Simulation summary

## cubic Mg<sub>2</sub>Si (Fm-3m), cell parameters taken from Mg<sub>2</sub>Ge
PBEsol results
remark: without LO-TO splitting
maximum zone-center phonon frequency (no LO-TO splitting): 271 1/cm
experimental value: unstrained Mg2Si (Fm-3m): highest zone-centre phonon = 267 cm⁻¹ (at 300 K)

## marcasite-type RuP<sub>2</sub>, uniaxial ε_[100] = +3%, ε<sub>⊥</sub> = 0
r²SCAN results
remark: without LO-TO splitting
maximum zone-center phonon frequency (no LO-TO splitting): 487 1/cm

## rhombohedral RbSbF<sub>6</sub> (R-3), cell parameters taken from CsSbF<sub>6</sub>
PBE results
remark: without LO-TO splitting
maximum zone-center phonon frequency (no LO-TO splitting): 564 1/cm

## orthorhombic GaAl<sub>6</sub>SbAs<sub>6</sub> (Imm2)
GFN1-xTB (tight binding) results
remark: without LO-TO splitting
maximum zone-center phonon frequency (no LO-TO splitting): 386 1/cm

## trigonal Ag<sub>2</sub>Al<sub>3</sub> (P-3m1)
PBE results
remark: without LO-TO splitting
maximum zone-center phonon frequency (no LO-TO splitting): 278 1/cm

## D022 NbAl3 (I4/mmm), +0.75% shear strain between [110] and [001]
PBEsol results
remark: without LO-TO splitting
maximum zone-center phonon frequency (no LO-TO splitting): 360 1/cm

## zincblende CdSe (F-43m)
PBEsol+D3(BJ) results
remark: without LO-TO splitting
maximum zone-center phonon frequency (no LO-TO splitting): 187 1/cm
experimental value: zone-centre TO phonon = 169 cm⁻¹ (zincblende, 300 K)

## Cs3SbAsCl9 (P3m1)
PET-OMat-S (machine-learned potential) results
remark: without LO-TO splitting
maximum zone-center phonon frequency (no LO-TO splitting): 307 1/cm

## monoclinic CsBiO<sub>2</sub> (C2/c), cell parameters taken from RbBiO<sub>2</sub>
AM05 results
remark: without LO-TO splitting
maximum zone-center phonon frequency (no LO-TO splitting): 517 1/cm

## monoclinic HfSiN<sub>2</sub>O (Cc)
SevenNet-0+D3(BJ) (machine-learned potential) results
remark: without LO-TO splitting
maximum zone-center phonon frequency (no LO-TO splitting): 985 1/cm

## β-LiPb (Pm-3m)
PBE results
remark: without LO-TO splitting
maximum zone-center phonon frequency (no LO-TO splitting): 243 1/cm

## tausonite (SrTiO<sub>3</sub>)
LAK results
remark: without LO-TO splitting
maximum zone-center phonon frequency (no LO-TO splitting): 536 1/cm
experimental value: highest zone-centre phonon = 546.1 cm⁻¹ (cubic perovskite, single crystal, 300 K, FTIR reflectivity)